First-principles data

compound  symmetry  theory  remark  result  experimental value
Bi2MgSnO6  R3  HSE06  -  computed E<sub>g</sub> (direct) 4.47 eV  -
NaAsS<sub>2</sub>  R-3  HSE06  -  computed E<sub>g</sub> (direct) 3.27 eV; computed SOC-corrected band gap 3.21 eV  NaAsS2 (P21/c): band gap 2.23 eV
SbS  P2<sub>1</sub>/c  HSE06  -  computed E<sub>g</sub> (direct) 1.87 eV; computed SOC-corrected band gap 1.79 eV  -
Na2NiF4  Pbam  HSE06  -  computed E<sub>g</sub> (direct) 6.26 eV; density ρ 3.56 g/cm3; energy above the convex hull of competing phases 1 meV atom⁻¹  -
Tl2Hg3Te4  C2/c  HSE06  -  computed E<sub>g</sub> (direct) 1.31 eV; computed SOC-corrected band gap 1.12 eV  optical gap 0.9 eV (at an unstated temperature)
BaHo2O4  Pnma  HSE06  4f levels left out  computed E<sub>g</sub> (direct) 4.77 eV  -
Ag<sub>2</sub>CdGeTe<sub>3</sub>Se  P1  HSE06  -  computed E<sub>g</sub> (direct) 0.92 eV  -
K<sub>2</sub>Re<sub>3</sub>S<sub>6</sub>  C2/c  HSE06  -  computed E<sub>g</sub> (direct) 2.24 eV; computed SOC-corrected band gap 2.18 eV  -
Sr<sub>2</sub>InTaO<sub>6</sub>  P2<sub>1</sub>/c  HSE06  -  computed E<sub>g</sub> (direct) 6.01 eV  band gap 3.84 eV (powder, diffuse reflectance)
CuBe<sub>2</sub>GaTe<sub>4</sub>  I-42m  HSE06+D3  -  computed E<sub>g</sub> (direct) 2.35 eV; computed SOC-corrected band gap 1.26 eV; density ρ 5.80 g/cm3; energy above the convex hull of competing phases 19 meV atom⁻¹  -
Zn<sub>3</sub>Al<sub>2</sub>Se<sub>6</sub>  C2  HSE06  -  computed E<sub>g</sub> (direct) 2.87 eV; computed SOC-corrected band gap 2.75 eV; density ρ 4.56 g/cm3; energy above the convex hull of competing phases 17 meV atom⁻¹  -
Mg<sub>2</sub>HgZnSe<sub>4</sub>  I-42m  r2SCAN+rVV10  -  computed E<sub>g</sub> (direct) 1.62 eV  -
V<sub>3</sub>Si<sub>2</sub>O<sub>8</sub>  P2<sub>1</sub>/c  HSE06  -  computed E<sub>g</sub> (direct) 1.71 eV; density ρ 3.94 g/cm3; energy above the convex hull of competing phases 55 meV atom⁻¹  -
LaSc<sub>3</sub>Te<sub>6</sub>  P2<sub>1</sub>/m  HSE06  -  computed E<sub>g</sub> (direct) 0.49 eV  -
MgCdS2  P-4m2  HSE06  -  computed E<sub>g</sub> (direct) 3.15 eV; density ρ 3.47 g/cm3; energy above the convex hull of competing phases 13 meV atom⁻¹  -
AgAlSeS  Cc  HSE06  -  computed E<sub>g</sub> (direct) 2.72 eV; computed SOC-corrected band gap 2.70 eV  -
CdGa<sub>4</sub>As<sub>4</sub>Se  R3m  r2SCAN  -  computed E<sub>g</sub> (direct) 0.75 eV  -
KHCO3  P21/c  HSE06  -  computed E<sub>g</sub> (direct) 7.20 eV  -
BaLaBi<sub>2</sub>S<sub>6</sub>  P2<sub>1</sub>/c  HSE06  -  computed E<sub>g</sub> (direct) 1.91 eV; computed SOC-corrected band gap 1.01 eV  -
AgAlTeS  Cc  r2SCAN+rVV10  -  computed E<sub>g</sub> (direct) 1.94 eV  -
SnSiO3  P2/c  HSE06  -  computed E<sub>g</sub> (direct) 3.51 eV; computed SOC-corrected band gap 3.50 eV; density ρ 4.27 g/cm3; energy above the convex hull of competing phases 49 meV atom⁻¹  -
Ca<sub>2</sub>InCl<sub>5</sub>  P2<sub>1</sub>/c  HSE06  -  computed E<sub>g</sub> (direct) 4.17 eV  -
löllingite (FeAs<sub>2</sub>)  -  r2SCANh  -  computed E<sub>g</sub> (direct) 1.52 eV; computed SOC-corrected band gap 1.18 eV; density ρ 7.68 g/cm3; energy above the convex hull of competing phases 22 meV atom⁻¹  band gap 0.2 eV (marcasite), density 7.38 g/cm³
MgCdSe<sub>2</sub>  Pna2<sub>1</sub>  r2SCAN+rVV10  -  computed E<sub>g</sub> (direct) 2.18 eV  -
AgGaSnTe<sub>4</sub>  I-4  HSE06  -  computed E<sub>g</sub> (direct) 1.45 eV; computed SOC-corrected band gap 0.95 eV  -
MgGaF5  C2221  HSE06  -  computed E<sub>g</sub> (direct) 8.44 eV  -
Pb2InI5  I4/mcm  HSE06  -  computed E<sub>g</sub> (direct) 2.45 eV  -
chalcopyrite MgGeP<sub>2</sub>  -  HSE06  -  computed E<sub>g</sub> (direct) 2.07 eV; computed SOC-corrected band gap 2.07 eV  MgGeP2 (sphalerite, F-43m): band gap 2.0 eV
Sc<sub>3</sub>CrO<sub>6</sub>  R-3  r2SCAN+U  -  computed E<sub>g</sub> (direct) 3.26 eV  -
Ag<sub>2</sub>InGaS<sub>4</sub>  I-4  HSE06  -  computed E<sub>g</sub> (direct) 1.86 eV  -
Cu<sub>2</sub>BeSnTe<sub>4</sub>  Pmn2<sub>1</sub>  HSE06  -  computed E<sub>g</sub> (direct) 0.61 eV; computed SOC-corrected band gap 0.24 eV  -
RbGe<sub>3</sub>NbO<sub>9</sub>  P-6c2  HSE06  -  computed E<sub>g</sub> (direct) 5.26 eV; computed SOC-corrected band gap 5.17 eV; density ρ 4.03 g/cm3; energy above the convex hull of competing phases -17 meV atom⁻¹  -